Calculated properties

Within DFT (r2SCAN), Na3FeH7 (space group P42/mnm) is found to have an average Bader charge of Na of 0.85 e, an average Bader charge of Fe of 0.53 e and an average Bader charge of H of -0.44 e.

Sr7Re4O19 (space group C2/m) was studied in DFT (r2SCAN), where its atomic volume equals 13.1 Å³/atom. When it is measured, the volume is 13.08 Å³/atom (diffraction).

CaAuSn (space group Imm2) was studied in DFT (r2SCAN), where its 44 component of the elastic stiffness tensor in Voigt notation equals 28.2 GPa, its 55 component of the elastic stiffness tensor in Voigt notation equals 42.9 GPa and its 66 component of the elastic stiffness tensor in Voigt notation equals 27.7 GPa.

intermetallic Y$_2$Cu$_3$Zn$_5$ (space group P-4m2) was studied in DFT (r2SCAN), where its unscreened Drude plasma energy equals 5.86 eV, its lowest principal unscreened plasma frequency equals 3.97 eV, its lowest plasmon energy ħω_pl equals 12.88 eV, its localized surface plasmon resonance quality factor −ε$_1$/ε$_2$ at 633 nm equals 1.7, its solar absorptivity of the opaque material equals 25 % and its luminous transmittance of a 10 nm thick film equals 45 %.

the rubidium thallium silver bromide Rb$_2$Tl$_3$AgBr$_6$ (space group C2/m) was studied in r²SCAN+rVV10, where its atomic volume equals 34.5 Å³/atom.

Within r²SCAN+U, the sodium silver plutonium chloride NaAgPuCl$_6$ (space group P-31c) is found to have an occupied Cl 3p band center relative to the valence band maximum of -2.10 eV.

the manganese platinum oxide Mn$_2$Pt$_2$O$_7$ (space group Fd-3m) was studied in r²SCAN+U, where its real part of the dielectric constant at a wavelength of 633 nm equals 4.2 and its imaginary part of the dielectric function at 633 nm equals 3.7.

intermetallic CdBi$_2$ (space group I4/mmm) was studied in r²SCAN+rVV10, where its color coordinate L* equals 88, its color coordinate a* equals -3, its b* coordinate in CIELAB colour space equals 14 and its chroma in the CIE L*a*b* colour space equals 14.

Within DFT (r2SCAN), intermetallic Au$_2$NbGa (space group P4/mmm) is found to have a ρλ along the worst axis of 15.7 ×10⁻¹⁶ Ω m².

the yttrium platinum tin silicide Y$_2$Pt$_4$SnSi$_3$ (space group P-4m2) was studied in DFT (r2SCAN), where its Y 4d PDOS per atom integrated over occupied states equals 2.1, its occupied Y 4d band centre relative to E$_F$ equals -2.89 eV, its Pt 5d PDOS per atom integrated over occupied states equals 9.0, its occupied Pt 5d band centre relative to E$_F$ equals -4.34 eV, its Sn 5s PDOS per atom integrated over occupied states equals 1.3 and its occupied Sn 5s band centre relative to E$_F$ equals -8.66 eV.

intermetallic La$_2$PdZn$_3$ (space group Pmm2) was studied in DFT (r2SCAN), where its ε$_2$^inter(0.5 eV) equals 115, its ε$_2$^inter(0.75 eV) equals 74, its ε$_2$^inter(1 eV) equals 46, its ε$_2$^inter(1.25 eV) equals 27, its ε$_2$^inter(1.5 eV) equals 18 and its ε$_2$^inter(2 eV) equals 11.

Within r²SCAN+SOC, C$_2$H$_{10}$AlN (space group P2$_1$/c) is found to have a valence-band spin splitting of 0.00 meV, a k-linear spin-splitting coefficient of the valence band of 0.00 eV Å, a conduction-band spin splitting of 0.00 meV and a spin-splitting strength α in the conduction band of 0.00 eV Å.

pyrochlore gadolinium ruthenate was studied in hybrid DFT (HSE06), where its computed E$_g$ (direct) equals 1.78 eV.

Within DFT (r2SCAN), O$_6$RaTeTi (space group P-31c) is found to have an atomic volume of 15.7 Å³/atom.

the calcium cobalt silicide CaCoSi$_2$ (space group P2$_1$/m) was studied in DFT (r2SCAN), where its ε$_2$^inter(0.5 eV) equals 22, its ε$_2$^inter(0.75 eV) equals 21, its ε$_2$^inter(1 eV) equals 20, its ε$_2$^inter(1.25 eV) equals 22, its ε$_2$^inter(1.5 eV) equals 21 and its ε$_2$^inter(2 eV) equals 16.

Within DFT (r2SCAN), AsSYZn (space group R-3m) is found to have an average Bader charge of Y of 1.98 e, an average Bader charge of Zn of 0.60 e, an average Bader charge of As of -1.26 e and an average Bader charge of S of -1.32 e.